Computed values

- zirconium titanium antimonide ZrTi6Sb6 [P6/mmm]: r2SCAN meta-GGA volume per atom 20 Å³/atom
- Pt-Au-Al compound PtAuAl2 [P4mm]: r2SCAN meta-GGA volume per atom 16 Å³/atom
- Y-Ni-Cu compound YNiCu2 [R3m]: r2SCAN meta-GGA volume per atom 16 Å³/atom
- Sb5O6(PO4) [P2_12_12_1]: r2SCAN meta-GGA volume per atom 15 Å³/atom; vs expt.: volume 15.06 Å³/atom (diffraction)